Simulation summary

Hg6(PF6)Te4F3 (R-3) by DFT (r2SCAN) => calculated energy gap 3.20 eV
S3O8 (P1) by hybrid DFT (HSE06) => calculated energy gap 6.42 eV
mercury(II) molybdate (I4_1/a) by r2SCAN+D4 => calculated energy gap 2.06 eV
barium lutetium copper oxide Ba2LuCuO4 (P4/mmm) by hybrid DFT (HSE06) => calculated energy gap 3.19 eV
Hf-Re-Co compound Hf2Re3Co (R-3m) by DFT (r2SCAN) => calculated energy gap 0.00 eV
Zn2(BO3)(OH) (P21) by hybrid DFT (HSE06) => calculated energy gap 5.03 eV [experimental value: band gap = 5.33 eV (powder, 295 K, diffuse reflectance)]
lutetium silver magnesium sulfide LuAgMgS3 (P3m1) by hybrid DFT (HSE06) => calculated energy gap 1.65 eV
In3AsSe2I2 (Imm2) by r2SCAN+rVV10 => calculated energy gap 0.97 eV
potassium zinc oxide K2ZnO2 (Ibam) by DFT (r2SCAN) => calculated energy gap 2.68 eV
HfNI (Pmmn) by hybrid DFT (HSE06) => calculated energy gap 2.62 eV
AuCu3-type Sn3Th by DFT (PBEsol) => calculated energy gap 0.00 eV [experimental value: band gap = 0 eV (L1_2, a metal, no gap)]
Rh-Nb-In compound Rh2NbIn (Fm-3m) by DFT (r2SCAN) => calculated energy gap 0.00 eV
ilmenite cadmium titanate (R-3) by vdW-DF3-opt2 => calculated energy gap 3.00 eV [experimental value: CdTiO3 (R-3): band gap = 4.0 eV (film, 151.04 nm, UV-Vis transmission)]
YOS (I4/mmm) by hybrid DFT (HSE06) => calculated energy gap 3.11 eV
sodium lithium tantalum sulfide Na5Li4Ta3S12 (P2/c) by hybrid DFT (HSE06) => calculated energy gap 2.63 eV
Sr3O5 (C2/m) by DD-r2SCANH with spin-orbit coupling => calculated energy gap 6.49 eV